Simulation summary

Q: What does HSE06+D3(BJ) give for Mg2Ga2S2Se3 (P-3m1)?
A: The theoretical direct band gap is 1.882 eV and the harmonic mean of the directional hole effective masses is 0.532 m_0.

Q: What does HSE06 give for AlGaO3 (C2/c) (on the lattice of ScGaO3)?
A: The theoretical direct band gap is 3.607 eV.
In the lab, AlGaO3 (alloy, R-3c) shows a band gap of 6.45 eV (film, XPS energy-loss onset).

Q: What does MACE-MPA-0 (machine-learned potential) give for MgCo2Ge (P4/mmm) (remark: without LO-TO splitting)?
A: The highest optical phonon frequency at Γ is 341 cm^-1.

Task: estimate the optPBE-vdW result for MnFe2Si (P4/mmm) (remark: doubtful: it includes the strain energy of another functional's geometry).
Answer: ΔE vs. Fm-3m order 209.5 meV/atom

Task: estimate the PBEsol result for CrS (P63/mmc) (+1.2% biaxial strain in the (0001) plane).
Answer: total magnetic moment per atom 0.0 μB/atom

Task: estimate the MACE-MPA-0 (machine-learned potential) result for Zn2VSe4 (I-4).
Answer: formation energy per atom -0.6 eV per atom

Q: What does r2SCAN give for Ba2CdH6 (I4/mmm)?
A: The theoretical band-gap energy is 1.7 eV.

Q: What does HSE06 give for Pd2Ge3 (P63/mmc)?
A: The volume per atom is 17 Å³/atom.